Computed values

Fe2P-type BaI₂ by PET-OMAD-S (machine-learned potential) -> atomic volume 40 Å3/atom; vs observed: BaI2 (Pnma): volume = 42.18 Å³/atom (diffraction)
BiSb (space group No. 225) by AM05 -> atomic volume 32 Å3/atom
Ti₃PbSr₂O₉ (space group No. 123), under an applied pressure of 16 GPa by GGA-PBE -> atomic volume 11 Å3/atom
Na2SrGeS4 (space group I-42m), -3% uniaxial strain along [001] by r²SCAN -> atomic volume 24 Å3/atom; vs observed: unstrained Na2SrGeS4 (R3c): volume = 23.15 Å³/atom (296 K, diffraction)
ordered SnS₀.₅Se₀.₅ (space group No. 166) by GGA-PBE -> atomic volume 26 Å3/atom
rock-salt ZrC (space group Fm-3m) by LDA -> atomic volume 12 Å3/atom; vs observed: volume = 12.98 Å³/atom (298 K, diffraction)
AlBiO₃ (space group No. 167) by MACE-MPA-0 (machine-learned potential) -> atomic volume 11 Å3/atom
ordered CoGe₀.₂₅Si₀.₇₅ (space group No. 146) by GGA-PBEsol -> atomic volume 11 Å3/atom
FeNaO₂ (space group No. 12), (100)-plane biaxial strain: +1.6% by SevenNet-l3i5 (machine-learned potential) -> atomic volume 11 Å3/atom; vs observed: unstrained FeNaO2 (Pna21): volume = 13.60 Å³/atom (diffraction)
Fe3NiB2 (space group Fmm2), -1% uniaxial strain along [001] by GGA-PBEsol -> atomic volume 9 Å3/atom
In₂GaN₃ (space group No. 63) by r2SCAN+rVV10 -> atomic volume 13 Å3/atom
ordered Ga₁.₅Al₀.₅S₃ (space group No. 8) by GGA-PBE -> atomic volume 20 Å3/atom
ordered Sn₀.₂₅Si₀.₇₅ (space group No. 156) by GGA-PBE -> atomic volume 24 Å3/atom
OsZnAs₂ (space group No. 160) by MACE-MPA-0 (machine-learned potential) -> atomic volume 23 Å3/atom
wurtzite AlAs by optB86b-vdW -> atomic volume 23 Å3/atom; vs observed: AlAs (F-43m): volume = 22.67 Å³/atom (diffraction)
rhombohedral GaLaO₃ (space group No. 167) by MACE-MPA-0 (machine-learned potential) -> atomic volume 12 Å3/atom; vs observed: volume = 11.91 Å³/atom (diffraction)
CuCsBr₃ (space group No. 20), (010)-plane biaxial strain: -1% by GGA-PBEsol -> atomic volume 29 Å3/atom; vs observed: unstrained CuCsBr3 (C2221): volume = 30.98 Å³/atom (diffraction)
hexagonal MoTe₂, under an applied pressure of 1.5 GPa by LDA -> atomic volume 24 Å3/atom; vs observed: MoTe2 (P63/mmc) at ambient pressure: volume = 24.96 Å³/atom (diffraction)
AlWZr₂N₄ (space group No. 8) by r²SCAN -> atomic volume 11 Å3/atom
Ga₃AlIn₄N₇P (space group No. 6) by GGA-PBE -> atomic volume 15 Å3/atom
VW (space group I41/amd) by PET-MAD-S 1.6 (machine-learned potential) -> atomic volume 15 Å3/atom
PdTiZr₂Si₄ (space group No. 6), +4.5% [001] uniaxial strain by MACE-MPA-0 (machine-learned potential) -> atomic volume 16 Å3/atom
Cd₇Pd₃ (space group No. 229) by PET-OMat-S (machine-learned potential) -> atomic volume 22 Å3/atom
Sb₂S₃ (space group No. 62), +0.75% [010] uniaxial strain by PBE+D3(BJ) -> atomic volume 24 Å3/atom; vs observed: unstrained Sb2S3 (Pnma): volume = 24.36 Å³/atom (diffraction)